Ba2 O11 Te2 V2 (space group P2_1/m, No. 11) by HSE06 hybrid DFT → unit-cell edge length a 7.596 Å, b-axis lattice constant 7.698 Å, unit-cell edge length c 9.675 Å, angle between the a and c axes 94.09 °
orthorhombic NiSi (space group Pnma, No. 62) by r2SCAN meta-GGA → E_f -0.47 eV/atom [experiment: formation enthalpy -89.6 kJ/mol (298 K)]
wurtzite CdS by r2SCAN+D3 → elastic modulus C33 94.1 GPa, elastic modulus C44 14.2 GPa, elastic modulus C66 15.4 GPa [experiment: C33 93.8 GPa, C44 14.7 GPa (hexagonal, single crystal, 293 K, ultrasonic), C66 16.3 GPa (wurtzite, single crystal)]
hübnerite (MnWO4), on the r2SCAN+U structure by r2SCAN+U with independent particles and HSE06's gap, where absorption reaches 1 per μm (remark: by direct transitions alone, 0.12 eV above the indirect gap) → calculated optical bandgap 3.48 eV
C6 Cr1 O6 (space group Pnma, No. 62) by HSE06 hybrid DFT → calculated E_g (direct) 5.00 eV
cubic RbBH4 (space group F-43m, No. 216) by r2SCAN+D3 → elastic modulus C33 39.6 GPa, elastic modulus C44 5.8 GPa, elastic modulus C66 5.8 GPa
rock salt CeN by MS2 → net spin moment 0.33 Bohr magnetons per atom
spinel LiTi2O4 by LAK → spin magnetic moment of Ti 0.24 μ_B